According to HISS, BeZnSnSiP₄ (space group I4̄, No. 82) (same cell size and shape as BeCdSnSiP₄) has a computed smallest direct gap of 2.418 eV.
According to DFT (LDA), orthorhombic SnSe (space group Pnma, No. 62) (uniaxial strain ε = +1.6% along [100]) has a computed smallest direct gap of 0.841 eV. As measured, unstrained SnSe (orthorhombic (GeS-type, Pnma)) has a smallest direct gap of 1.07 eV (single crystal, 20 K, photoreflectance).
At the evGW@r²SCAN level, SnSi₅ (space group I4̄m2, No. 119) shows a computed smallest direct gap of 0.958 eV.
At the r²SCAN+D3(BJ) level, cinnabar (HgS) (space group P3221) (+2% biaxial strain in the (0001) plane) (remark: doubtful: two programs disagree under rev-vdW-DF2) shows a computed smallest direct gap of 1.846 eV. As measured, unstrained HgS (α (cinnabar, hexagonal), P3121) has a band gap of 2.0 eV.
At the revPBE0 level, XeBr₂ (space group I4/mmm, No. 139) shows a computed smallest direct gap of 4.321 eV.
According to DD-RSH-CAM, InAlP2 (space group P3m1) (+1.5% biaxial strain in the (0001) plane) has a computed smallest direct gap of 2.242 eV. Measurements on Al0.5In0.5P (alloy, F-43m) find a smallest direct gap of 2.69 eV (film, 5 K).
At the DFT-HSE06 level, NaSbTe₂ (space group R3m, No. 160) shows a computed smallest direct gap of 1.458 eV and a hole mass (harmonic mean over directions) of 0.491 m_e. Experiment gives NaSbTe2 (alloy, Fm-3m) a band gap of 0.47 eV.
At the DFT-PBEsol level, Ca₃SnS₄ (space group P4/mmm, No. 123) (6 GPa) (remark: doubtful: the gap is so narrow that the bands may be crossed or inverted) shows a computed smallest direct gap of 0.095 eV.
At the optB88-vdW level, β-V₂O₅ (space group P2₁/m, No. 11) (biaxially strained by +2.4% in the (001) plane) shows a computed smallest direct gap of 1.587 eV. As measured, unstrained V2O5 (Pmmn) has a smallest direct gap of 2.3 eV (powder, diffuse reflectance).
According to r²SCAN+D3(BJ), Sb₄Se₄BrCl₃ (space group P3m1, No. 156) (uniaxial strain ε = -3.6% along [11̄00]) has a computed smallest direct gap of 1.215 eV.
At the r²SCAN50 level, Cd₃SeTe₂ (space group P6₃mc, No. 186) shows a computed smallest direct gap of 3.418 eV.
At the CAM-B3LYP level, Sn₂TiS₂Se₄ (space group P3̄m1, No. 164) (ε_biax = +3% in the (0001) plane, all other strains zero) shows a computed smallest direct gap of 3.558 eV.